With r2SCAN meta-GGA, we obtain for SrSiN2 (I-42d) a computed band gap of 3.84 eV. Measurements on SrSiN2 (P21/c) find an optical gap of 4.2 eV (roughly, at an unstated temperature).
With DD-r²SCANH with spin-orbit coupling, we obtain for monoclinic AuNaS4O14 (P21/c, No. 14) a DD-r2SCANH minimum direct gap minus fundamental gap of 0.00 eV.
With HSE06 hybrid DFT, we obtain for rhombohedral Ag3Na4Cl7 (R-3m, No. 166) a computed band gap of 3.17 eV.
Calculations on tetragonal GaCuGeS4 (I-4, No. 82) with r2SCAN meta-GGA yield an enthalpy of formation of -0.58 eV per atom.